Calculated properties

## Ti-Pd compound TiPd (P4/nmm, tetragonal), constrained to the TiAg lattice
r2SCAN results
calculated band gap: 0.00 eV

## Mn-Ru-Al compound Mn2RuAl3 (P4/mmm, tetragonal)
PBEsol results
calculated band gap: 0.00 eV

## Cu-Al compound Cu3Al5 (Fmm2, orthorhombic), constrained to the Ag3Al5 lattice
HSE06 results
calculated band gap: 0.00 eV

## CdHg2Zn2Se5 (I-4m2)
vdW-DF2 results
calculated band gap: 0.00 eV

## ZnAg2GeS3Te (Cm, monoclinic)
DD-r2SCANH results
calculated band gap: 1.20 eV

## Al2YCNO (R-3m, rhombohedral)
GW (G0W0 from r2SCAN) results
calculated band gap: 1.09 eV

## BaIrGe (barium iridium germanide) (P4/nmm, tetragonal), (001) in-plane biaxial strain of +1.5%
LDA results
calculated band gap: 0.00 eV

## Fe3N (iron nitride) (P6_322, hexagonal)
HSE12s results
calculated band gap: 0.00 eV

## Cu2AlBiO6 (copper aluminum bismuth oxide) (R3, rhombohedral)
r2SCAN results
calculated band gap: 0.00 eV

## RbKS5 (Cm), at 3 GPa
PBEsol results
calculated band gap: 1.17 eV

## Sb2S2Se (R-3m, rhombohedral), at a pressure of 1 GPa
HSE06+D3 results
calculated band gap: 0.86 eV
observed: Sb2S2Se (alloy, Pnma): band gap = 1.42 eV (film, optical transmission)

## ordered ZnSe0.75Te0.25 (Pmm2, orthorhombic)
TASK results
calculated band gap: 2.25 eV